DFT results

## Ga2 Pd1 Pt1 Ti2 (space group #187)
TM results
density of states within about 0.2 eV of the Fermi energy: 0.623 states/eV per atom

## TiRu3C (space group Pm-3m)
SOGGA results
polycrystalline Poisson's ratio ν (Hill average): 0.236
speed of sound (longitudinal, polycrystalline): 7.628 km s⁻¹
S-wave velocity of the polycrystalline material: 4.484 km s⁻¹
Debye temperature derived from elastic moduli: 637.4 K

## Hg4SSe2Te (space group Pmm2)
DFT (LDA) results
remark: doubtful: it includes the strain energy of another functional's geometry
formation energy per atom: -0.19 eV atom⁻¹

## Sc1 Ti3 (space group #63)
rev-vdW-DF2 results
remark: doubtful: it includes the strain energy of another functional's geometry
formation energy per atom: 0.05 eV atom⁻¹

## In (space group #139)
rev-vdW-DF2 results
volume: 26.8 Å³ per atom
observed: volume 26.02 Å³/atom (diffraction)

## Ga3AlPSb3 (space group Amm2)
PET-OMat-S (machine-learned potential) results
B0: 49 GPa

## Co1 Si6 Sr1 (space group #123)
DFT-PBEsol results
B0: 103 GPa

## BaAg2AuZn (space group I4mm)
rev-vdW-DF2 results
density of states within about 0.2 eV of the Fermi energy: 0.407 states/eV per atom

## O6 Ti2 Zr1 (space group #8), under 5 GPa
DD-RSH-CAM results
theoretical direct band gap: 5.979 eV

## AuSi2P3 (space group Imm2)
PET-OMat-S+D3(BJ) (machine-learned potential) results
B0: 102 GPa

## ordered CdS0.25Te0.75 (space group #160)
PBEsol+D3(BJ) results
volume: 30.6 Å³ per atom

## Cu1 Mg1 P1 (space group #186)
DFT-PBEsol results
formation energy per atom: -0.42 eV atom⁻¹

## Ge1 O6 Ti2 (space group #162)
MACE-MPA-0 (machine-learned potential) results
lowest optical-branch frequency at the BZ center (negative for an imaginary mode): -51.69 cm^-1

## Ir1 Ta1 (space group #141)
DFT-r2SCAN results
phonon contribution to the basal-plane electrical resistivity at 300 K: 25.76 μΩ cm
c-axis ρe-ph at 300 K: 30.17 μΩ cm
EPC constant λ: 0.646
electron mean free path (EMFP) at 300 K: 5.384 nm

## Ge2 Sn1 Sr2 (space group #10)
DFT-HSE06 results
volume: 28.3 Å³ per atom

## Ag1 Au1 Cu1 In2 (space group #156)
DFT-r2SCAN results
formation energy per atom: -0.07 eV atom⁻¹

## chalcopyrite CdGeP2 (space group I-42d)
rev-vdW-DF2 results
lowest optical-branch frequency at the BZ center (negative for an imaginary mode): 53.68 cm^-1

## β-GaS, [1-100]–[11-20] shear strain: +3.38%
PBE0-1/3 results
theoretical direct band gap: 4.068 eV
observed: unstrained GaS (hexagonal, P63/mmc): smallest direct gap 3.05 eV

## chalcopyrite LiInS2 (space group I-42d)
PET-OMat-S+D3(BJ) (machine-learned potential) results
formation energy per atom: -1.05 eV atom⁻¹

## Ba2Sr2InGa3Al4 (space group I4mm), +3% shear strain between [110] and [001]
DFT-r2SCAN results
lowest optical-branch frequency at the BZ center (negative for an imaginary mode): 65.56 cm^-1

## Cu1 Hf1 Nb1 Ta1 (space group #216)
DFT-r2SCAN results
bulk resistivity at room temperature: 26.4 μΩ cm

## BeMg2Zn2Te5 (space group R3m), +2.4% uniaxial strain along [1-100]
DFT-PBEsol results
ΔE vs. the undeformed cell: 2.674 meV per atom
tension-positive uniaxial stress: 1.248 GPa

## Cu1 Mg1 Ru1 Si1 (space group #216)
SCAN results
volume: 12.8 Å³ per atom

## ordered K0.2Na0.8F (space group #166)
DFT-HSE06 results
volume: 13.7 Å³ per atom

## Cd1 Ga4 P4 Te1 (space group #160)
optB88-vdW results
volume: 23.6 Å³ per atom

## Mg2 N2 Sr1 (space group #164), +1.5% [1-100] uniaxial strain
DFT-PBEsol results
ΔE vs. the undeformed cell: 1.518 meV per atom
tension-positive uniaxial stress: 2.452 GPa

## C4 Hf1 Nb3 (space group #221)
DFT-r2SCAN results
remark: without LO-TO splitting
highest-frequency Γ mode without LO–TO splitting: 641 cm^-1

## L12 AuNi3
EAM (force field) results
Voigt–Reuss–Hill shear modulus: 49.67 GPa
VRH-averaged elastic modulus E: 133.8 GPa
second-order elastic constant C11: 182.9 GPa
second-order elastic constant C12: 127.2 GPa
second-order elastic constant C44: 73.12 GPa
polycrystalline Poisson's ratio ν (Hill average): 0.347

## Hg2 Mg1 N4 W1 (space group #121)
PET-MAD-S 1.6 (machine-learned potential) results
formation energy per atom: -0.04 eV atom⁻¹

## Ba1 La1 Sr8 Zn2 (space group #139)
DFT (LDA) results
density of states within about 0.4 eV of the Fermi energy: 1.404 states/eV per atom

## Al5 In1 O18 Y6 (space group #8)
DFT-PBEsol results
volume: 11.9 Å³ per atom

## Si6 Ta1 Zr2 (space group #21)
DFT-HSE06 results
theoretical bandgap: 0.00 eV